When lithium incorporated on the vanadium sublattice (Li(V)) in scheelite-type ScVO₄ (I4₁/a, No. 88) (site fraction 1/10) is calculated with r2SCANh, the calculated widest gap near the Fermi level is 2.567 eV, the calculated gap between filled and empty levels is 2.567 eV, the net spin moment of the cell is 4 μB and the largest spin moment on one atom is 0.787 μB. In the lab, undoped ScVO4 (I41/amd) shows an optical gap of 3.49 eV (77 K, lowest band of the luminescence excitation spectrum).